Computed values

Within r2SCAN, B11 TiAu (space group P4/nmm) (-1.6% uniaxial strain along [001]) is found to have an average transverse strain of 0.631 %.
rhombohedral Al4B3P3As4 (space group R3m) (+1.5% uniaxial deformation along [0001]) was studied in HSE06, where its calculated lowest direct bandgap equals 1.342 eV.
Within rev-vdW-DF2, Zr5Se8Te2 (space group P3m1) is found to have a density of electronic states g(E) within roughly 0.4 eV on either side of the Fermi level of 0.241 states/eV per atom.
Within r2SCAN, tetragonal Ba3ZnP2O (space group P4/mmm) is found to have a cell volume per atom of 31 Å3/atom.
Within PBEsol, cubic Ta2MoRe (space group Fm-3m) is found to have an E_form of -0.3 eV/atom.
Within MS-B86bl, tetragonal Rb2CdPbTe4 (space group P42/mcm) (remark: doubtful: it includes the strain energy of another functional's geometry) is found to have a relative energy vs. I-42m ordering of 51.71 meV atom⁻¹.
rhombohedral CsNaHgBi (space group R3m) was studied in BEEF-vdW, where its cell volume per atom equals 45 Å3/atom.
Experimentally, unstrained Rb2SnCl6 (Fm-3m) has an optical gap of 4.42 eV (powder, diffuse reflectance). Within r2SCAN, vacancy-ordered double perovskite rubidium hexachlorostannate (space group Fm-3m) (at the lattice parameters of Cs2SnCl6) is found to have a calculated lowest direct bandgap of 3.190 eV.
cubic sodium selenide (space group Pn-3m) was studied in PET-OMAD-S (machine-learned potential), where its K0 equals 12 GPa.
Within LDA, rhombohedral ordered In0.4Al0.6P (space group R3m) (biaxially strained by +2% in the (0001) plane, cell otherwise fixed) is found to have a calculated lowest direct bandgap of 1.238 eV.
Within r2SCAN, monoclinic SnGe4C (space group Cm) is found to have an E_form of 0.4 eV/atom.
Within r2SCAN, tetragonal ScPb2TaO6 (space group P4/mmm) is found to have an a of 4.056 angstrom, a c of 8.197 angstrom, a volumetric mass density of 9.065 g/cc and an average nearest-neighbor distance ⟨dNN⟩ of 2.145 angstrom.
trigonal YHBrI (space group P-3m1) was studied in PET-MAD-S 1.6+D3(BJ) (machine-learned potential), where its c44 equals 7.57 GPa and its VRH Poisson's ratio equals 0.235.
Within MN15-L, monoclinic FePd2Ni (space group P2/m) (at 8 gigapascals) is found to have a magnetization M of 1.1 μ_B/atom.
Within r2SCAN, cubic Fe7Al (space group Fm-3m) is found to have a density of electronic states g(E) within roughly 0.2 eV on either side of the Fermi level of 0.608 states/eV per atom, a spin polarization near EF of -62.86 % and a largest atomic spin magnetic moment of 2.941 μB.
monoclinic MgCd2Zn3Te6 (space group Cm) (-1.5% biaxial strain parallel to (010)) was studied in r2SCAN, where its electron effective mass m* equals 0.13 mₑ.
In the lab, Fe2Si (phase not stated) shows a formation enthalpy of -77.9 kJ/mol. trigonal diiron silicide (space group P-3m1) was studied in RPA@PBEsol (remark: doubtful: it includes the strain energy of another functional's geometry), where its E_form equals -0.3 eV/atom.
Au3NbTe4 (space group P-42m) was studied in MACE-MPA-0 (machine-learned potential), where its cell volume per atom equals 31 Å3/atom.
Measurements on AgCd2GaS4 (Pmn21) find a volume of 23.30 Å³/atom (293 K, diffraction). Within LDA, monoclinic AgCd2GaS4 (space group Pm) is found to have a cell volume per atom of 22 Å3/atom.
triclinic C3H3N7S3 (space group P-1) (at 1.5 gigapascals) was studied in rVV10, where its cell volume per atom equals 12 Å3/atom.
Within HSE06, Au5Cu (space group P-62m) (remark: doubtful: it includes the strain energy of another functional's geometry) is found to have an E_form of 0.0 eV/atom.
Within r2SCAN, hexagonal Ag6NiO4 (space group P63mc) is found to have a magnetization M of 0.0 μ_B/atom.
Within r2SCAN, Sc3ZnC (space group Cmcm) is found to have a cell volume per atom of 18 Å3/atom.
BaSrCrSnO6 (space group F-43m) was studied in MS0, where its density of electronic states g(E) within roughly 0.2 eV on either side of the Fermi level equals 0.484 states/eV per atom, its spin polarization near EF equals 100 % and its largest atomic spin magnetic moment equals 2.086 μB.